Simulation summary

HSE06+D3(BJ) predicts that Hf2Se2Te4Zr (space group #156) (under uniaxial strain of +0.8% in the [11-20] direction) has a volume of 26.8 Å³/atom.
PET-OMat-S (machine-learned potential) predicts that CaCsP (space group #129) (under biaxial strain of -0.5% in the (001) plane) has a volume of 35.3 Å³/atom.
r²SCAN+D3(BJ) gives I4LiNa2Tl (space group #65) a volume of 33.5 Å³/atom.
GGA-PBEsol gives C49 zirconium disilicide (at p = 12 GPa) a volume of 15.1 Å³/atom. Measurements on ZrSi2 (Cmcm) at ambient pressure find a volume of 16.79 Å³/atom (diffraction).
r2SCAN meta-GGA gives HgSnYb (space group #186) (under biaxial strain of +1% in the (0001) plane) a volume of 26.0 Å³/atom.
r2SCAN meta-GGA predicts that CoF6Mo (space group #148) (remark: not the ground state) has a volume of 13.3 Å³/atom.
rev-vdW-DF2 predicts that AuI2Li4N (space group #71) has a volume of 21.4 Å³/atom.
BEEF-vdW gives RbHS (rubidium hydrogen sulfide) (space group #160) (at p = 3 GPa) a volume of 23.4 Å³/atom.
GGA-PBEsol gives Al2CTe (space group I-42d) a volume of 18.5 Å³/atom.
PET-OMat-S (machine-learned potential) predicts that AlGa2Sb3 (space group #186) has a volume of 30.1 Å³/atom.
optB88-vdW predicts that AuCd-type NbPt has a volume of 16.5 Å³/atom.
DFT-LDA predicts that C2Y3 (space group #166) has a volume of 20.0 Å³/atom.
PET-MAD-S 1.6 (machine-learned potential) predicts that TiV2SiC4 (space group Pmm2) has a volume of 11.6 Å³/atom.
vdW-DF-cx gives AsIn2PSe8 (space group #1) a volume of 28.1 Å³/atom.
r2SCAN meta-GGA predicts that Sr3Al2As3P (space group C2) (-1.2% uniaxial strain along [100]) has a volume of 26.3 Å³/atom.
DFT-LDA predicts that CuGeP2 (space group #122) has a volume of 18.0 Å³/atom.